DFT results

G0W0@r²SCAN predicts that Ca2MgWO6 (calcium magnesium tungstate) [R3] (start: r²SCAN) has a minimum over k of Ec(k) − Ev(k) in r2SCAN-based G0W0 of 5.46 eV and a smallest vertical gap minus band gap by single-shot GW on r2SCAN orbitals of 0.00 eV. G0W0@r²SCAN predicts that β-dicalcium silicate [P2_1/c] has a minimum over k of Ec(k) − Ev(k) in r2SCAN-based G0W0 of 7.84 eV and a smallest vertical gap minus band gap by single-shot GW on r2SCAN orbitals of 0.00 eV. G0W0@r²SCAN gives Ba2NiH6 [Cmce] (start: r²SCAN) a minimum over k of Ec(k) − Ev(k) in r2SCAN-based G0W0 of 1.83 eV and a smallest vertical gap minus band gap by single-shot GW on r2SCAN orbitals of 0.00 eV. G0W0@r²SCAN gives Li2BeF4 [I-42d] (start: r²SCAN) a minimum over k of Ec(k) − Ev(k) in r2SCAN-based G0W0 of 13.51 eV and a smallest vertical gap minus band gap by single-shot GW on r2SCAN orbitals of 0.00 eV. G0W0@r²SCAN predicts that Al3RhO6 [R3] (start: r²SCAN) has a minimum over k of Ec(k) − Ev(k) in r2SCAN-based G0W0 of 4.93 eV and a smallest vertical gap minus band gap by single-shot GW on r2SCAN orbitals of 0.01 eV. G0W0@r²SCAN predicts that Li3N [P6/mmm] (start: r²SCAN) has a minimum over k of Ec(k) − Ev(k) in r2SCAN-based G0W0 of 2.51 eV and a smallest vertical gap minus band gap by single-shot GW on r2SCAN orbitals of 0.20 eV. G0W0@r²SCAN gives HfZrO2S2 [R-3m] a minimum over k of Ec(k) − Ev(k) in r2SCAN-based G0W0 of 3.02 eV and a smallest vertical gap minus band gap by single-shot GW on r2SCAN orbitals of 0.54 eV. G0W0@r²SCAN predicts that NaLaS2 (sodium lanthanum sulfide) [R-3m] has a minimum over k of Ec(k) − Ev(k) in r2SCAN-based G0W0 of 4.06 eV and a smallest vertical gap minus band gap by single-shot GW on r2SCAN orbitals of 0.32 eV. G0W0@r²SCAN gives TbHTe [P-6m2] (remark: 4f levels left out) a minimum over k of Ec(k) − Ev(k) in r2SCAN-based G0W0 of 2.68 eV and a smallest vertical gap minus band gap by single-shot GW on r2SCAN orbitals of 0.08 eV. G0W0@r²SCAN gives Ca2Pb (dicalcium plumbide) [Fm-3m] (start: r²SCAN) a minimum over k of Ec(k) − Ev(k) in r2SCAN-based G0W0 of 1.51 eV and a smallest vertical gap minus band gap by single-shot GW on r2SCAN orbitals of 0.24 eV. In experiments on Ca2Pb (Pnma), the band gap is 0.46 eV (temperature dependence of resistivity). G0W0@r²SCAN predicts that Na3LuSb2 [I-42d] (start: r²SCAN) has a minimum over k of Ec(k) − Ev(k) in r2SCAN-based G0W0 of 2.67 eV and a smallest vertical gap minus band gap by single-shot GW on r2SCAN orbitals of 0.31 eV. G0W0@r²SCAN predicts that KBaGaTe5 [I4/mcm] (start: r²SCAN) has a minimum over k of Ec(k) − Ev(k) in r2SCAN-based G0W0 of 0.95 eV and a smallest vertical gap minus band gap by single-shot GW on r2SCAN orbitals of 0.00 eV.